DFT results

According to AM05, LiCoBr4 (space group I-4) has a magnetization M of 0.00 Bohr magnetons per atom. At the SevenNet-l3i5 (machine-learned potential) level, Sc3AlN4 (space group I4/mmm) shows a volume of 10.9 Å³/atom. At the LDA level, AgCdSn (space group I4mm) shows a formation energy from the elements of 0.03 eV/atom. At the LAK level, Ti4C (space group Pm-3m) shows a volume of 15.5 Å³/atom. According to HSE06, Sc3Rh2Zn (space group P4/mmm) (remark: without LO-TO splitting) has a highest-frequency Γ mode without LO–TO splitting of 316 1/cm. At the LDA level, CaGa2O4 (space group P21/m) (on the lattice of CaAl2O4) shows a calculated energy gap of 4.02 eV. At the PET-OMAD-S (machine-learned potential) level, GeSi3 (space group P-4m2) (-1.5% biaxial strain in the (001) plane) shows a mean phonon thermal conductivity κ_ph at a temperature of 300 K of 67.21 W/mK, a κ_lat ⊥ c at 300 K of 68.91 W/mK, a c-axis phonon thermal conductivity κ_ph at T = 300 K of 63.81 W/mK and a direction-averaged lattice contribution to the thermal conductivity at 300 K with every element isotopically pure of 74.22 W/mK. In experiments on Si0.75Ge0.25 (alloy, amorphous), the thermal conductivity is 0.76 W/(m K) (film, differential 3-omega), the thermal conductivity is 0.76 W/(m K) (298 K, sputtered film, out-of-plane) and the thermal conductivity is 0.76 W/(m K) (298 K, cross-plane, sputtered film). According to TM, Bi2GeO5 (space group Cmc21) (+1.5% biaxial strain in the (100) plane, other dimensions held) has a calculated energy gap of 2.55 eV. When Bi2GeO5 (orthorhombic, Cmc21) is measured, the optical gap is 3.35 eV (powder, nanostructure, from absorption edge near 370 nm, nanosheet microflowers, UV-vis diffuse reflectance). According to r²SCAN, GeO2 (space group Fddd) has a mean phonon thermal conductivity κ_ph at a temperature of 300 K of 36.84 W/mK and a direction-averaged lattice contribution to the thermal conductivity at 300 K with every element isotopically pure of 38.12 W/mK. In experiments on GeO2 (P42/mnm), the thermal conductivity is 52.9 W/(m K) (film, 1100 nm, along c, 300 K, time-domain thermoreflectance). At the r²SCAN level, YZr3 (space group P-6m2) shows a formation energy from the elements of 0.07 eV/atom. At the RPA@r2SCAN level, BaTiS3 (space group P4mm) shows a formation energy from the elements of -1.92 eV/atom. According to LDA+SOC, BaCaAg2As2 (space group P-3m1) (+2% biaxial strain in the (11-20) plane, other dimensions held) has a strain-induced change in total energy of 7.833 meV atom⁻¹ and an avg. in-plane stress (+ = tension) of 2.597 GPa. At the AM05 level, La2NiZn (space group Amm2) shows a volume of 23.5 Å³/atom. According to PBEsol, InAl2PAs2 (space group Cm) has a formation energy from the elements of -0.38 eV/atom. At the SCAN level, MnAl5 (space group P-62m) (+0.5% biaxial strain in the (0001) plane) shows a volume of 14.1 Å³/atom. According to PBEsol, PtZnGe4N4 (space group P42/mcm) has an electron band mass of 0.35 m_e. At the WC level, MgZr2Zn (space group P4/mmm) (remark: doubtful) shows an average v_F of 3.348 10⁵ m/s. According to LDA, Pb2CdS2Te (space group Cm) has a volume of 25.1 Å³/atom. At the r2SCAN+D3(BJ) level, Ta4Te5Se3 (space group Cm) shows a formation energy from the elements of -0.57 eV/atom. According to HISS+SOC, Hg4SSe3 (space group P3m1) (on the lattice of Cd4SSe3) has a calculated energy gap of 0.18 eV. According to LDA, YSeI (space group Pmmn) (-2% biaxial strain in the (001) plane) has a volume of 32.5 Å³/atom. According to LDA, Mg2Sc6C (space group Fm-3m) has a DOS near E_F (about ±0.2 eV) of 1.410 states/eV per atom, a G_Hill of 26.44 GPa, a Young's modulus (Voigt–Reuss–Hill average) of 70.11 GPa, a c11 of 77.88 GPa, a c12 of 61.59 GPa and a c44 of 54.95 GPa. At the MS-PBEl level, Zr2N2Te (space group P63/mmc) (+2% biaxial strain in the (0001) plane) shows a DOS near E_F (about ±0.2 eV) of 0.080 states/eV per atom, a strain-induced change in total energy of 10.18 meV atom⁻¹ and an avg. in-plane stress (+ = tension) of 4.919 GPa. According to PBEsol, A-type Y2O3 (space group P-3m1) (+1.6% biaxial strain in the (0001) plane) has a lowest q = 0 optical phonon frequency ν_opt (minus sign if imaginary) of 140.2 1/cm, a ⟨ε_∞⟩ of 4.520, a long-wavelength index of refraction (isotropic average) of 2.126 and a birefringence (n_e − n_o) of -0.026. Experimentally, unstrained Y2O3 (Ia-3) has an electronic permittivity of 3.7 (square of refractive index) and a refractive index of 1.87 (at 5000 nm). According to PBEsol, AgZn3InSe5 (space group P1) (on the lattice of AgZn3InS5) has an avg. NN distance r_NN of 2.354 angstrom and an average distance from the Se site to its 4 nearest neighbors of 2.403 angstrom. At the MN12-SX level, CdCN2 (space group R-3m) shows a calculated smallest direct gap of 3.298 eV. According to rev-vdW-DF2, Hf2WAg (space group P4/mmm) has a formation energy from the elements of -0.05 eV/atom. At the PBEsol level, IrNiCu2 (space group P4mm) shows a formation energy from the elements of 0.08 eV/atom. According to PET-MAD-S 1.6 (machine-learned potential), Fr2Ga2P2O (space group C2/m) has a G_Hill of 20.41 GPa, a Young's modulus (Voigt–Reuss–Hill average) of 49.99 GPa, a Poisson's ratio (Voigt–Reuss–Hill average) of 0.225, a polycrystalline P-wave velocity of 3.100 km s⁻¹, a speed of sound (shear waves, polycrystal) of 1.847 km s⁻¹ and a Debye temperature (elastic) of 204.7 K. According to r²SCAN, CsRbSe (space group P42/mmc) has a volume of 47.1 Å³/atom. At the HSE06 level, CsMgCl3 (space group Pm-3m) (on the lattice of CsCdCl3) shows a calculated smallest direct gap of 5.126 eV. In experiments on unstrained CsMgCl3 (P63/mmc), the band gap is 8.5 eV. According to r²SCAN, KTaF6 (space group Fm-3m) has a lowest q = 0 optical phonon frequency ν_opt (minus sign if imaginary) of 15.73 1/cm, a ⟨ε_∞⟩ of 1.684, a long-wavelength index of refraction (isotropic average) of 1.298 and a birefringence (n_e − n_o) of 0.000.